Simulation summary

With PBE0, we obtain for double perovskite NbLuBa₂O₆ a theoretical VBM–CBM gap of 5.16 eV.
With r²SCAN+D3(BJ), we obtain for GaInPAs in R3m (under biaxial strain of -0.5% in the (0001) plane) an average volume per atom of 23.8 Å3/atom.
Calculations on ZnBa₂H₆ in I4/mmm with PET-MAD-S 1.6 (machine-learned potential) yield an average volume per atom of 13.6 Å3/atom.
Calculations on Cr₃LiO₈ in Pnnm (ε = +2% along [001], all other strain components zero) with r2SCAN meta-GGA (remark: not the ground state) yield a theoretical VBM–CBM gap of 1.34 eV.
Measurements on KMgF3 (Pm-3m) find a volume of 12.67 Å³/atom (diffraction). Calculations on perovskite potassium magnesium trifluoride with PET-OMat-S (machine-learned potential) yield an average volume per atom of 13.3 Å3/atom.
Experimentally, Mn3GaN (Pm-3m) has an ordered moment of 2.34 μB (cubic, for Mn, 4.2 K). Calculations on Mn3GaN in Pm-3m with PW91 yield a density of states N(E) averaged over approximately E_F ± 0.2 eV of 0.655 states/eV per atom, an electron spin polarization in an energy window around E_F of -28.70 % and a largest on-site spin moment of 0.923 μ_B.
With vdW-DF, we obtain for Ir₄CuPd in P4/mmm a density of states N(E) averaged over approximately E_F ± 0.2 eV of 1.440 states/eV per atom.
With DFT (PBE), we obtain for WZn₄O₇ in F-43m (+2% biaxial (111) strain at constant perpendicular cell length) a theoretical VBM–CBM gap of 2.70 eV.
With LAK, we obtain for ordered Sc₀.₅In₀.₅N in P4/mmm a CBM effective mass of 0.14 m_e.
With r2SCAN meta-GGA, we obtain for ordered HgS₀.₅Se₀.₅ in P3m1 (under biaxial strain of -2.4% in the (0001) plane) an average volume per atom of 27.2 Å3/atom.
Calculations on a two-dimensional (2D) nanosheet of TiZrSe₂Te₂ with DFT (PBEsol) yield an a of 3.677 angstrom, a b of 6.425 angstrom, a mean nearest-neighbor separation of 2.638 angstrom and a distance between the outermost atomic planes of 3.395 angstrom.
Measurements on CuAl2 (CuAl2 type, I4/mcm) find a band gap of 0 eV (a metal, no gap). With DFT (PBEsol), we obtain for CuAl₂ in Immm a theoretical VBM–CBM gap of 0.00 eV.
Calculations on ScNbO4 in P-4m2 (at 2 GPa) with PET-OMat-S+D3(BJ) (machine-learned potential) yield an average volume per atom of 10.6 Å3/atom.
Calculations on BAl7N8 in P3m1 with DFT (PBEsol) yield a CBM effective mass of 0.37 m_e.
Calculations on L11 CuNi with vdW-DF2 yield an average v_F of 3.327 10⁵ m/s and a largest on-site spin moment of 0.206 μ_B.
With DFT (PBE), we obtain for InCo₂ZrSc in Cmmm (at 2.5 GPa) an average volume per atom of 16.8 Å3/atom.
With DFT (PBEsol), we obtain for Si₈C₇Ge in Pm (+2% biaxial (100) strain at constant perpendicular cell length) a mean nearest-neighbor separation of 1.936 angstrom, a shortest C–neighbor distance in the first coordination shell of 1.870 angstrom and a distance from carbon to the furthest atom in its first coordination sphere of 2.075 angstrom.
Calculations on Ti₂PbSrO₆ in P4/mmm (under biaxial strain of -2% in the (001) plane) with MACE-MPA-0 (machine-learned potential) yield an average volume per atom of 12.1 Å3/atom.
Calculations on CuNiCo in P3m1 with PET-OMat-S (machine-learned potential) (remark: without LO-TO splitting) yield a highest-frequency Γ mode without LO–TO splitting of 267 cm^-1.
With HSE06@PBE, we obtain for elpasolite InKCs₂F₆ (under +3% shear between [110] and [001]) a theoretical direct band gap of 7.676 eV.
With DFT (PBE), we obtain for TlCuO₂ in R-3m (at 6 GPa) (remark: doubtful) an avg. NN distance at the Tl site (2 neighbors) of 2.344 angstrom.
When YAl2 (Fd-3m) is measured, the formation enthalpy is -160 kJ/mol (give or take 0.026, at 298 K, by high-temperature Calvet calorimetry). With DFT (PBE), we obtain for C15 yttrium dialuminide an E_form of -0.55 eV per atom.
Calculations on LiAg3H4F8 in R-3m (at 1.5 GPa) with DFT-LDA (remark: doubtful) yield a hole eff. mass (directional harmonic avg.) of 7.752 m_e.
Calculations on ordered Cd₀.₇₅Hg₀.₂₅S in P-43m (using the Cd₃HgSe₄ cell parameters) with DFT (PBEsol) yield a Voigt–Reuss–Hill shear modulus of 19.41 GPa, an isotropic Young's modulus in the Voigt–Reuss–Hill (VRH) scheme of 48.41 GPa, a C11 of 48.48 GPa, a C12 of 23.60 GPa and a C44 of 26.16 GPa.
Calculations on SnIn₅ in R32 (under biaxial strain of -1% in the (0001) plane) with SevenNet-l3i5 (machine-learned potential) (remark: doubtful: it relaxed to a cell whose proportions differ from the given one's by over 8%) yield an E(ε) − E(0) of 0.702 meV per atom and a mean in-plane normal stress in the tension-positive convention of -0.442 GPa.
With rev-vdW-DF2, we obtain for B₆N₅As in R32 (at 3 GPa) a theoretical VBM–CBM gap of 1.58 eV.
With DFT (PBE), we obtain for SnSiWO₆ in R3 (+1% uniaxial strain parallel to [0001]) an average volume per atom of 13.4 Å3/atom.
With DFT (PBEsol), we obtain for Al₆AgAuHf₄ in C2/m (under biaxial strain of -1% in the (001) plane) (remark: doubtful: the average over energy may be far from the value at the Fermi level itself, and can even change the other way) a density of states N(E) averaged over approximately E_F ± 0.4 eV of 0.652 states/eV per atom.
With r2SCAN meta-GGA, we obtain for Sr2MnFeO6 in Fm-3m (remark: doubtful) a density of states N(E) averaged over approximately E_F ± 0.2 eV of 0.203 states/eV per atom and an electron spin polarization in an energy window around E_F of 9.17 %.
Calculations on Pb2HfNbO6 in P4/mmm (+1.5% biaxial strain in the (100) plane) with DFT (PBEsol) yield an E(ε) − E(0) of 6.634 meV per atom and a mean in-plane normal stress in the tension-positive convention of 5.374 GPa.
With rev-vdW-DF2, we obtain for Mo₃WSe₂Te₆ in Pm (+1% biaxial (001) strain at constant perpendicular cell length) a theoretical direct band gap of 0.867 eV.
Calculations on Sc2GaN3 in P-3m1 (+2.4% biaxial strain in the (0001) plane) with DFT (PBEsol) yield an average volume per atom of 10.9 Å3/atom.